LaPdGe2Si (I4mm)
functional: r2SCAN
crystal density: 7.105 g/cm³
nearest-neighbor distance averaged over all atoms: 2.609 Å
lattice parameter a: 4.480 Å
c-axis lattice parameter: 9.752 Å
mean bond length between the Ge site and its 4 nearest neighbours: 2.565 Å

L11 CuNi
functional: r2SCAN
lattice parameter a: 2.479 Å
c-axis lattice parameter: 12.24 Å
crystal density: 9.349 g/cm³
nearest-neighbor distance averaged over all atoms: 2.479 Å
average distance between Cu and its 12 nearest neighbours: 2.485 Å

BaAgAl3 (I4mm)
functional: PBEsol
crystal density: 4.761 g/cm³
nearest-neighbor distance averaged over all atoms: 2.811 Å
lattice parameter a: 4.459 Å
c-axis lattice parameter: 11.44 Å
average distance from the Al site to its first coordination shell: 2.706 Å

InAu2Bi (Pmmn)
functional: r2SCAN
cell volume per atom: 24.0 Å^3/atom

HfZrAl (P63/mmc)
functional: r2SCAN
density of electronic states g(E) within roughly 0.2 eV on either side of the Fermi level: 0.838 states/eV per atom
direction-averaged ω_p: 4.011 eV
ω_p (basal plane): 3.521 eV
c-axis unscreened plasma energy: 4.844 eV
(ρλ)_avg over directions: 12.00 10⁻¹⁶ Ω m²
resistivity–mean free path product in the basal plane: 14.76 10⁻¹⁶ Ω m²

MgSnS3 (Pnma)
functional: HISS
calculated VBM–CBM gap: 1.72 eV

Ir3Au (R-3m), +1% (0001) biaxial strain
functional: PBEsol
lowest zone-center optical phonon frequency (negative if imaginary): 63.46 cm-1

Sr2ZnSeO6 (Fm-3m)
functional: HSE06
crystal density: 5.974 g/cm³
nearest-neighbor distance averaged over all atoms: 2.007 Å
lattice parameter a: 7.731 Å
average distance between Sr and its 12 nearest neighbours: 2.737 Å

CaMg3Se4 (Pm-3m)
functional: HSE06
calculated VBM–CBM gap: 2.35 eV

NbRhSi (F-43m)
functional: HSE06
calculated minimum direct energy gap: 1.543 eV

Ir6Cu3Mg2Zn (Cmm2)
functional: SOGGA
calculated VBM–CBM gap: 0.00 eV

NbVRh2Pt2Zn2 (C222)
functional: WC
net spin moment: 0.07 μ_B/atom

Ga2AlPSb2 (I-4m2)
functional: PBEsol
remark: without LO-TO splitting
maximum zone-center phonon frequency (no LO-TO splitting): 353 cm-1

Ti2S (P-3m1)
functional: PET-MAD-S 1.6 (machine-learned potential)
cell volume per atom: 16.1 Å^3/atom
experimental value: Ti2S (Pnnm): volume 14.72 Å³/atom (diffraction)

BaScSe2 (R-3m)
functional: vdW-DF3-opt2
lowest zone-center optical phonon frequency (negative if imaginary): 104.3 cm-1

YGe3 (Cmcm), +1% uniaxial strain parallel to [010]
functional: WC
density of electronic states g(E) within roughly 0.2 eV on either side of the Fermi level: 0.307 states/eV per atom

GaAl3N3As (P3m1)
functional: RPA@r2SCAN
E_f: -0.79 eV/atom

Ta3P5 (Cmcm), -1.5% (010) biaxial strain
functional: HISS+SOC
cell volume per atom: 18.0 Å^3/atom

Ga2AlAsN2 (P3m1)
functional: PET-MAD-S 1.6 (machine-learned potential)
remark: without LO-TO splitting
maximum zone-center phonon frequency (no LO-TO splitting): 655 cm-1

Si (C2/m), +4.5% biaxial strain in the (001) plane, other dimensions held
functional: B3LYP
calculated VBM–CBM gap: 1.32 eV
experimental value: unstrained Si (phase not stated): band gap 1.12 eV (indirect, intrinsic)

Cd2Zn4SeS5 (P1)
functional: MS-B86bl
reciprocal of the direction-averaged inverse hole effective mass: 0.358 m₀

Nb3Ta2Mo4 (P-3m1)
functional: MACE-MPA-0 (machine-learned potential)
lowest zone-center optical phonon frequency (negative if imaginary): 107.3 cm-1

NbAg5 (P4/mmm)
functional: PBEsol+SOC
density of electronic states g(E) within roughly 0.2 eV on either side of the Fermi level: 0.538 states/eV per atom

delta′-Ti2N
functional: SOGGA11
cell volume per atom: 12.9 Å^3/atom
experimental value: volume 12.58 Å³/atom (diffraction)

Ir2Si (Fm-3m)
functional: vdW-DF3-opt1
density of electronic states g(E) within roughly 0.2 eV on either side of the Fermi level: 0.824 states/eV per atom
mean Fermi velocity ⟨v_F⟩: 6.539 10⁵ m/s
shear modulus (VRH average): 68.49 GPa
Young's modulus E in the Hill approximation: 189.2 GPa
second-order elastic constant C11: 453.8 GPa
second-order elastic constant C12: 170.5 GPa

AuGe (P63/mmc)
functional: MACE-MPA-0 (machine-learned potential)
remark: without LO-TO splitting
maximum zone-center phonon frequency (no LO-TO splitting): 149 cm-1

LiTaF6 (C2/m), at the lattice parameters of LiVF6
functional: r2SCAN
static dielectric constant κ: 5.9

Ca3Au2 (P-3m1)
functional: LDA
E_f: -0.68 eV/atom

Fe3Al2Sn (P-3m1)
functional: WC
E_f: -0.17 eV/atom

SrFeRhP2 (I-4m2)
functional: PBEsol+DMFT
largest persistent d-electron local moment in the paramagnet: 0.198 μ_B
largest instantaneous d-shell magnetic moment: 1.738 μ_B
QP mass enhancement: 1.213

CaScCu2Si2 (P-3m1), at the lattice parameters of CaScCu2Ga2
functional: LAK
density of electronic states g(E) within roughly 0.2 eV on either side of the Fermi level: 0.300 states/eV per atom

orthorhombic HgO, under +1.12% shear between [100] and [001]
functional: HSE06+D3
remark: doubtful: two programs disagree under rVV10
nearest-neighbor distance averaged over all atoms: 2.029 Å
shortest Hg nearest-neighbour distance: 2.027 Å
distance from Hg to its farthest first-shell neighbor: 2.033 Å